Computed values

TiO2-II (space group Pbcn), Sn substituting for Ti, 1 in 8 | DD-RSH-CAM | calculated widest band gap in the vicinity of the Fermi level 4.980 eV | calculated E_LUMO − E_HOMO 4.980 eV [experimental value: TiO2 (Pbcn): optical gap 3.18 eV (nanostructure, roughly, taken as an indirect gap, at an unstated temperature, by EELS and diffuse reflectance, on a nanocrystalline powder)]
Ag₇In₆ (space group R-3m, #166) | MACE-MPA-0 (machine-learned potential) | frequency of the lowest Γ-point optical mode (negative values denote imaginary frequencies) 20.57 cm^-1
InGaO₂ (11-20) (space group R-3m, #166), 4.5 Å thin film | LDA | valence band maximum below the vacuum level 4.64 eV
BaSrCu₆O₈ (space group Immm, #71) | r²SCAN | ΔHf -1.32 eV per atom